DFT (PBEsol) run on hexagonal Zr3Al3C5 (P63/mmc) finished: lattice constant a = 3.335 Å, lattice constant c = 27.47 Å, density = 5.205 g/cm³, mean distance to the nearest neighbour = 2.137 Å, shortest distance from C to its first shell of neighbours = 1.925 Å, longest distance from C to its first shell of neighbours = 2.362 Å [measured: a = 3.347, c = 27.642 Å (powder, X-ray diffraction), density 5.02 g/cm³ (ceramic)]
GW (G0W0@PBE) run on trigonal Si3Ge2Sn (P3m1) finished: calculated smallest direct gap = 0.627 eV
revPBE+D3(BJ) run on orthorhombic SiS2 (Ibam) finished: calculated smallest direct gap = 3.027 eV
SevenNet-0 (machine-learned potential) run on Sr2TiRuO6 (I4/m), +2.4% biaxial strain in the (001) plane, other dimensions held finished: energy relative to the unstrained cell = 14.09 meV/atom, mean in-plane stress, positive in tension = 7.217 GPa
HSE06@PBE run on trigonal CdZn3S4 (P3m1) finished: calculated band gap = 2.5 eV [measured: Cd0.25Zn0.75S (alloy, P63mc): band gap 3.2 eV (film, optical absorption)]
PET-MAD-S 1.6 (machine-learned potential) run on orthorhombic B3AlP2Sb2 (Amm2) finished: bulk modulus = 105 GPa
DFT (PBE) run on Mg3ZnO4 (Pm-3m), +1.5% shear strain between [001] and [110] finished: energy relative to the unstrained cell = 0.882 meV/atom, shear stress = 1.892 GPa
PBE+D3(BJ) run on Sn3ZnO4 (P4mm) finished: energy of formation = -1.3 eV per atom